Calculated properties

Q: What does r2SCAN+rVV10 give for ferrielectric copper indium thiophosphate (remark: without LO-TO splitting)?
A: The top optical phonon is 581 cm-1.

Q: What does r2SCAN give for SrMg2MoN4 in Pmn2_1 (remark: without LO-TO splitting)?
A: The top optical phonon is 896 cm-1.

Task: estimate the r2SCAN result for Na3PaSn2S6 in C2/m (remark: without LO-TO splitting).
Answer: top optical phonon 320 cm-1

Q: What does r2SCAN give for SrAg2RuF8 in P2/m (remark: without LO-TO splitting)?
A: The top optical phonon is 580 cm-1.

Task: estimate the r2SCAN+U result for NiTi2O5 in Cmcm (remark: without LO-TO splitting).
Answer: top optical phonon 790 cm-1

Q: What does r2SCAN give for CoGaGe in P4/nmm (remark: without LO-TO splitting)?
A: The top optical phonon is 282 cm-1.

Task: estimate the r2SCAN result for Zr2RuPtBi2 in I-42d (remark: without LO-TO splitting).
Answer: top optical phonon 204 cm-1

Q: What does r2SCAN+rVV10 give for Na2B2O4(OH)4·6H2O in P-1 (remark: without LO-TO splitting)?
A: The top optical phonon is 3722 cm-1.
In the lab, it shows a highest zone-centre phonon of 3590 cm⁻¹ (powder, Raman and infrared spectroscopy).

Q: What does r2SCAN+U give for TaV2MoO6 in R3 (remark: without LO-TO splitting)?
A: The top optical phonon is 713 cm-1.

Q: What does r2SCAN+rVV10 give for LaAgP2Se6 in P-31c (remark: has imaginary modes; without LO-TO splitting)?
A: The top optical phonon is 456 cm-1.

Task: estimate the r2SCAN+rVV10 result for CuIn4AlSe8 in P-42m (remark: without LO-TO splitting).
Answer: top optical phonon 365 cm-1

Task: estimate the r2SCAN+rVV10 result for BiAlO3 in R-3 (remark: without LO-TO splitting).
Answer: top optical phonon 744 cm-1

Q: What does r2SCAN give for Pd2B in Pnnm (remark: without LO-TO splitting)?
A: The top optical phonon is 572 cm-1.

Task: estimate the r2SCAN+rVV10 result for In(TeO3)Br in P21/c (remark: without LO-TO splitting).
Answer: top optical phonon 749 cm-1

Task: estimate the r2SCAN result for Na5Eu4Si4O16F in I-4 (remark: without LO-TO splitting).
Answer: top optical phonon 959 cm-1

Task: estimate the r2SCAN result for KBi(SO4)Cl2 in P2_12_12_1 (remark: without LO-TO splitting).
Answer: top optical phonon 1159 cm-1

Task: estimate the r2SCAN result for YPtAs in P63/mmc (remark: without LO-TO splitting).
Answer: top optical phonon 217 cm-1

Q: What does r2SCAN give for monoclinic ScOF in P21/c (remark: without LO-TO splitting)?
A: The top optical phonon is 677 cm-1.

Q: What does r2SCAN give for Sr3Ga3Ge2NbO14 in P321 (remark: without LO-TO splitting)?
A: The top optical phonon is 829 cm-1.

Task: estimate the r2SCAN result for CaTiIrO6 in P-31c (remark: has imaginary modes; without LO-TO splitting).
Answer: top optical phonon 712 cm-1

Task: estimate the r2SCAN result for Co3InSnS2 in R-3m (remark: without LO-TO splitting).
Answer: top optical phonon 425 cm-1

Q: What does r2SCAN+U give for calcium ferrite (CaFe2O4) (remark: without LO-TO splitting)?
A: The top optical phonon is 646 cm-1.
In the lab, it shows a highest zone-centre phonon of 661 cm⁻¹ (single crystal, 20 K, polarized Raman scattering).

Task: estimate the r2SCAN result for sodium yttrium borohydride in C222_1 (remark: without LO-TO splitting).
Answer: top optical phonon 2582 cm-1

Q: What does r2SCAN give for PdAl2 in Fm-3m (remark: without LO-TO splitting)?
A: The top optical phonon is 279 cm-1.